DFT results

Q: What does r2SCAN+rVV10 give for Mg3NTe2 [P-3m1]?
A: The density is 4.90 g/cm³, the energy above competing phases is 307 meV/atom, the cohesive energy is 3.19 eV/atom and the states at Fermi level is 0.17 per eV per atom.

Q: What does evGW0 give for rock-salt LiCl [Fm-3m]?
A: The calculated band gap is 10.0 eV.
When LiCl (Fm-3m) is measured, the band gap is 9.4 eV.

Q: What does r²SCAN give for a CrNbAs2(01-11) slab [P-3m1]?
A: The work function is 4.2 eV.

Q: What does r2SCAN+rVV10 give for Cu3LaSb2 [P4/nmm]?
A: The volume is 21 Å³/atom.